Computed values

In experiments on Sn3O4 (P21/c), the band gap is 2.61 eV (nanostructure, diffuse reflectance). tritin tetroxide (Sn$_{3}$O$_{4}$) in #14 was studied in HSE12, where its computed largest E$_{g}$ near the Fermi energy equals 2.718 eV and its computed occupied-unoccupied gap equals 2.718 eV.
The (11-20) surface of Sc2ZrN2 in R-3m (6.4 Å film) was studied in HSEsol, where its vacuum work function equals 2.98 eV.